Computed values

Formula  Space group  System  Functional  Remark  Result  measured
Fe9Al15O32  No. 12  -  r²SCAN  not the ground state  length of lattice vector a 10.09 Å; unit-cell parameter b 5.720 Å; c lattice constant 19.10 Å; angle between the a and c axes of the conventional cell 100.1 °  -
ThSi2-type YSi2  I41/amd  Sr substituting for Y, 1 in 10  GGA-PBEsol  -  length of lattice vector a 3.956 Å; c lattice constant 14.54 Å; ⟨d⟩ from the doped site to its 12 NNs 3.113 Å; per-atom volume change ΔV/V0 1.433 %  -
ScZr3Zn8  No. 156  Ta-for-Zr substitution (Ta_Zr) (next to 12 Zn and 4 Zr), on 1 of 9 sublattice sites  r²SCAN  -  length of lattice vector a 5.205 Å; c lattice constant 8.349 Å; ⟨d⟩ from the doped site to its 16 NNs 3.027 Å; per-atom volume change ΔV/V0 -0.962 %  -
hexagonal magnesium diboride  -  Bi-for-Mg substitution (Bi_Mg), 4.17% Bi substitution  r²SCAN  -  length of lattice vector a 3.080 Å; c lattice constant 3.544 Å; ⟨d⟩ from the doped site to its 12 NNs 2.604 Å; per-atom volume change ΔV/V0 1.654 %  -
K2Mg2AsBi  No. 99  Cu-for-Mg substitution (Cu_Mg), on 1 of 8 sublattice sites  r²SCAN  -  length of lattice vector a 4.644 Å; c lattice constant 8.203 Å; ⟨d⟩ from the doped site to its 4 NNs 2.781 Å; per-atom volume change ΔV/V0 -2.141 %  -
SrBe2P2  No. 139  -  HSE06  -  length of lattice vector a 3.664 Å; c lattice constant 12.45 Å; D_calc 3.331 g/cm^3; average distance from each atom to its closest neighbor 2.416 Å; minimum interatomic distance 2.224 Å  -
LiNbO3-type zinc metatitanate  -  -  r²SCAN  -  length of lattice vector a 5.092 Å; c lattice constant 13.76 Å  a = 5.095, c = 13.718 Å (powder X-ray diffraction)
As2SSe2  No. 2  Si-for-As substitution (Si_As) (next to 3 Se), on 1 of 12 sublattice sites  rVV10  -  length of lattice vector a 3.487 Å; unit-cell parameter b 8.721 Å; c lattice constant 9.480 Å; ⟨d⟩ from the doped site to its 3 NNs 2.423 Å; per-atom volume change ΔV/V0 -2.458 %  -